Calculated properties

Task: estimate the PBE result for tetragonal ZrHfO4 (I-4m2, no. 119).
Answer: volume 14.4 Å³/atom

Task: estimate the r²SCAN result for pyrochlore La2Hf2O7 (Fd-3m).
Answer: volume 14.2 Å³/atom

Task: estimate the MACE-MPA-0 (machine-learned potential) result for tetragonal Zn2TeSe (P-4m2, no. 115).
Answer: volume 26.7 Å³/atom

Task: estimate the MACE-MPA-0+D3(BJ) (machine-learned potential) result for rhombohedral Zn2SnSiO6 (R3, no. 146).
Answer: volume 10.0 Å³/atom

Q: What does rigid-ion Morse (force field) give for tetragonal barium zirconate (BaZrO3) (I4/mcm, no. 140) (remark: doubtful)?
A: The volume is 14.8 Å³/atom.
When BaZrO3 (Pm-3m) is measured, the volume is 14.73 Å³/atom (diffraction).

Task: estimate the PBE result for CdPb3Se4 (Pm-3m).
Answer: volume 28.6 Å³/atom

Q: What does PBE give for orthorhombic TaTiSi2 (Cmmm, no. 65)?
A: The volume is 15.4 Å³/atom.

Q: What does PBE give for monoclinic Sn3Si4Ge (Cm, no. 8)?
A: The volume is 26.3 Å³/atom.

Q: What does PBE give for orthorhombic Ni4As3Sb (Pmm2, no. 25)?
A: The volume is 15.3 Å³/atom.

Q: What does PBE+D3(BJ) give for SbVC2 (R3m)?
A: The volume is 16.0 Å³/atom.

Q: What does r2SCAN+D3(BJ) give for rhombohedral PbCdTe2 (R3m, no. 160)?
A: The volume is 38.3 Å³/atom.

Task: estimate the PET-OMat-S (machine-learned potential) result for ZrTiN (Pmn21).
Answer: volume 14.3 Å³/atom